Simulation summary

Compound; Symmetry; Case; observed; Method; V/N [Å3/atom]
TaTiCo₆; Pmm2, orthorhombic; -; -; GGA-PBEsol; 11.5
ordered BiSe₁.₅S₀.₅; Cm, monoclinic; -; -; r2SCAN+D3(BJ); 26.9
EuPd3B; Pm-3m; -; volume 14.78 Å³/atom (diffraction); HSE; 16.4
ordered Sc₂.₅Al₀.₅BN₄; P3m1, trigonal; at 3 GPa; -; PET-OMAD-S (machine-learned potential); 11.5
Ag₆Si; P4/mmm, tetragonal; -; -; GGA-PBEsol; 17.1
Hf₄TiMo; Amm2, orthorhombic; -; -; N12; 19.7
CdSiP₂; P-4m2, tetragonal; -; -; BLYP; 23.2
VFeGaC; P6₃mc, hexagonal; -; -; GGA-PBEsol; 11.1
CdAl₄SbAs₃Se; Pm, monoclinic; -; -; GGA-PBEsol; 25.0
Ti₇CoCu₈; Pmm2, orthorhombic; +3% uniaxial strain along [001]; -; MACE-MPA-0 (machine-learned potential); 14.2
YScTi₄Co₂; Pm, monoclinic; at 2.5 GPa; -; PET-MAD-S 1.6 (machine-learned potential); 17.4
ordered Cs₂AgP₀.₅As₀.₅; Amm2, orthorhombic; -1.6% biaxial strain in the (100) plane; -; PET-MAD-S 1.6 (machine-learned potential); 35.3
LaZrAgN; Cmcm, orthorhombic; -; -; GGA-PBEsol; 18.9
Sn₃Ge₇Si₂; Cm, monoclinic; -2% biaxial strain in the (010) plane; -; PET-OMat-S (machine-learned potential); 25.5
Zr₂CrAg; P4/mmm, tetragonal; -2% biaxial strain in the (001) plane; -; GGA-PBEsol; 17.7
Sn₂TiO₄; P4₂/mbc, tetragonal; +3% biaxial strain in the (001) plane; -; GGA-PBEsol; 15.9